{"formula": "SmMoO3", "sg": "R3c", "xc": "r²SCAN+U", "remark": "4f moments left out", "maximum local magnetic moment [μB]": 1.68, "saturation magnetization [T]": 0.00, "E(lowest non-FM order) − E(FM) [meV per magnetic atom]": -60}
{"formula": "Na3Mn2Sn2S8", "sg": "P2", "xc": "DFT-PBE", "maximum local magnetic moment [μB]": 4.00, "saturation magnetization [T]": 0.00, "E(lowest non-FM order) − E(FM) [meV per magnetic atom]": -28}
{"formula": "Y3Fe2Si3", "sg": "Cmcm", "xc": "DFT-r2SCAN", "maximum local magnetic moment [μB]": 2.36, "saturation magnetization [T]": 0.00, "magnitude of the spin polarization at the Fermi level [%]": 0.0, "E(lowest non-FM order) − E(FM) [meV per magnetic atom]": -53}
{"formula": "Mn2TaO6", "sg": "P42/mnm", "xc": "DFT-r2SCAN", "remark": "the magnetic order is undecided", "maximum local magnetic moment [μB]": 2.81, "saturation magnetization [T]": 0.00, "magnitude of the spin polarization at the Fermi level [%]": 0.0, "E(lowest non-FM order) − E(FM) [meV per magnetic atom]": -2.2}
{"formula": "K2Co(HPO3)2·2H2O", "sg": "C2/m", "xc": "DFT-r2SCAN", "maximum local magnetic moment [μB]": 2.59, "saturation magnetization [T]": 0.00, "E(lowest non-FM order) − E(FM) [meV per magnetic atom]": -2}
{"formula": "LiCrSe2", "sg": "R-3m", "xc": "DFT-r2SCAN", "maximum local magnetic moment [μB]": 2.96, "saturation magnetization [T]": 0.00, "E(lowest non-FM order) − E(FM) [meV per magnetic atom]": -1}
{"formula": "Ba3MnO5", "sg": "I4/mcm", "xc": "r²SCAN+U", "maximum local magnetic moment [μB]": 2.36, "saturation magnetization [T]": 0.00, "E(lowest non-FM order) − E(FM) [meV per magnetic atom]": -3}
{"formula": "Ni6ZnSn", "sg": "Fm-3m", "xc": "DFT-r2SCAN", "maximum local magnetic moment [μB]": 0.37, "saturation magnetization [T]": 0.23, "magnitude of the spin polarization at the Fermi level [%]": 62}
{"formula": "NiPd2", "sg": "R-3m", "xc": "DFT-r2SCAN", "maximum local magnetic moment [μB]": 1.17, "saturation magnetization [T]": 0.00, "magnitude of the spin polarization at the Fermi level [%]": 0.0, "E(lowest non-FM order) − E(FM) [meV per magnetic atom]": -13.5}
{"formula": "Gd3Ag2AuAl3", "sg": "P-62m", "xc": "DFT-r2SCAN", "maximum local magnetic moment [μB]": 7.20, "saturation magnetization [T]": 1.38, "magnitude of the spin polarization at the Fermi level [%]": 11, "E(lowest non-FM order) − E(FM) [meV per magnetic atom]": 12}
{"formula": "Ca2FeO3Br", "sg": "P4/nmm", "xc": "r²SCAN+U", "maximum local magnetic moment [μB]": 3.76, "saturation magnetization [T]": 0.00, "E(lowest non-FM order) − E(FM) [meV per magnetic atom]": -219}
{"formula": "LiNbO3-type nickel titanate", "expt.": "NiTiO3 (R-3): ordered moment = 2.3 μB (for Ni, neutron diffraction); NiTiO3 (R-3): saturation moment per atom = 0.446 μB (in a saturating field, 1.5 K, pulsed-field magnetisation)", "xc": "r²SCAN+rVV10", "maximum local magnetic moment [μB]": 1.59, "saturation magnetization [T]": 0.00, "E(lowest non-FM order) − E(FM) [meV per magnetic atom]": -14.2}
{"formula": "K3Na2Mn5O10", "sg": "P21/m", "xc": "r²SCAN+U+rVV10", "maximum local magnetic moment [μB]": 3.30, "saturation magnetization [T]": 0.00, "E(lowest non-FM order) − E(FM) [meV per magnetic atom]": -59}
{"formula": "K2NaCrAs2", "sg": "C2/m", "xc": "DFT-r2SCAN", "maximum local magnetic moment [μB]": 3.13, "saturation magnetization [T]": 0.20, "magnitude of the spin polarization at the Fermi level [%]": 100, "E(lowest non-FM order) − E(FM) [meV per magnetic atom]": 6}
{"formula": "manganese(III) phosphate", "sg": "C2/c", "xc": "r²SCAN+U+rVV10", "maximum local magnetic moment [μB]": 3.32, "saturation magnetization [T]": 0.72, "E(lowest non-FM order) − E(FM) [meV per magnetic atom]": 5.1}
{"formula": "CuCrF6", "sg": "R-3", "xc": "r²SCAN+U", "maximum local magnetic moment [μB]": 2.18, "saturation magnetization [T]": 0.13}
{"formula": "Mn6CoB6", "sg": "Cmmm", "xc": "DFT-r2SCAN", "remark": "the magnetic order is undecided", "maximum local magnetic moment [μB]": 2.69, "saturation magnetization [T]": 1.59, "magnitude of the spin polarization at the Fermi level [%]": 25, "E(lowest non-FM order) − E(FM) [meV per magnetic atom]": 4}
{"formula": "spinel ZnV2O4", "expt.": "ordered moment = 0.65 μB (for V, in the slightly tetragonal phase below 51 K, at 1.8 K, by neutron diffraction, on a powder)", "xc": "DFT-r2SCAN", "maximum local magnetic moment [μB]": 1.44, "saturation magnetization [T]": 0.00}
{"formula": "TlOs(PO4)2", "sg": "P-3", "xc": "DFT-HSE06", "maximum local magnetic moment [μB]": 1.40, "saturation magnetization [T]": 0.00, "E(lowest non-FM order) − E(FM) [meV per magnetic atom]": -17}
{"formula": "Fe3Ge2B", "sg": "P6/mmm", "xc": "DFT-r2SCAN", "maximum local magnetic moment [μB]": 2.10, "saturation magnetization [T]": 0.00, "magnitude of the spin polarization at the Fermi level [%]": 0.0, "E(lowest non-FM order) − E(FM) [meV per magnetic atom]": -24}
{"formula": "NiPd2F6", "sg": "P42/mnm", "xc": "r²SCAN+U", "maximum local magnetic moment [μB]": 1.72, "saturation magnetization [T]": 0.00, "E(lowest non-FM order) − E(FM) [meV per magnetic atom]": -61}
{"formula": "SmTbMn2O6", "sg": "Pmc21", "xc": "r²SCAN+U+rVV10", "remark": "4f moments left out", "maximum local magnetic moment [μB]": 3.34, "saturation magnetization [T]": 0.81, "E(lowest non-FM order) − E(FM) [meV per magnetic atom]": 4}
{"formula": "Ti2TaC2", "sg": "P63/mmc", "xc": "DFT-r2SCAN", "maximum local magnetic moment [μB]": 0.17, "saturation magnetization [T]": 0.13, "magnitude of the spin polarization at the Fermi level [%]": 12, "E(lowest non-FM order) − E(FM) [meV per magnetic atom]": 18}
{"formula": "KMn4NCl6", "sg": "Pma2", "xc": "r²SCAN+U", "maximum local magnetic moment [μB]": 3.91, "saturation magnetization [T]": 0.00, "E(lowest non-FM order) − E(FM) [meV per magnetic atom]": -124}
{"formula": "LiSc6Mg", "sg": "P-6m2", "xc": "DFT-PBE", "maximum local magnetic moment [μB]": 0.31, "saturation magnetization [T]": 0.00, "magnitude of the spin polarization at the Fermi level [%]": 0.0, "E(lowest non-FM order) − E(FM) [meV per magnetic atom]": -1}
{"formula": "NaSrFeIrO6", "sg": "R3", "xc": "PBE0", "maximum local magnetic moment [μB]": 3.97, "saturation magnetization [T]": 0.00}
{"formula": "Ca2CoMnO5", "sg": "Pnma", "xc": "r²SCAN+U", "maximum local magnetic moment [μB]": 3.28, "saturation magnetization [T]": 0.00, "magnitude of the spin polarization at the Fermi level [%]": 100, "E(lowest non-FM order) − E(FM) [meV per magnetic atom]": -111.3}
{"formula": "Pb3Mn5V2O16", "sg": "P-3m1", "xc": "r²SCAN+U", "remark": "the magnetic order is undecided", "maximum local magnetic moment [μB]": 4.07, "saturation magnetization [T]": 0.68, "E(lowest non-FM order) − E(FM) [meV per magnetic atom]": 0.0}
{"formula": "NH4FeCl3", "sg": "Cm", "xc": "DFT-r2SCAN", "maximum local magnetic moment [μB]": 3.59}
{"formula": "MnP", "sg": "P63/mmc", "expt.": "MnP (Pnma): ordered moment = 1.29 μB (for Mn, roughly, in the ferromagnetic phase), saturation moment per atom = 0.65 μB (saturation moment per Mn atom)", "xc": "DFT-r2SCAN", "maximum local magnetic moment [μB]": 3.02, "saturation magnetization [T]": 0.00, "magnitude of the spin polarization at the Fermi level [%]": 0.0, "E(lowest non-FM order) − E(FM) [meV per magnetic atom]": -37}
{"formula": "europium(II) bromide", "sg": "P42/mnm", "xc": "DFT-r2SCAN", "maximum local magnetic moment [μB]": 6.91, "saturation magnetization [T]": 0.71, "E(lowest non-FM order) − E(FM) [meV per magnetic atom]": 1}
{"formula": "Yb3O4Br", "sg": "Cmcm", "xc": "r²SCAN+rVV10", "maximum local magnetic moment [μB]": 0.93, "saturation magnetization [T]": 0.29, "E(lowest non-FM order) − E(FM) [meV per magnetic atom]": 1}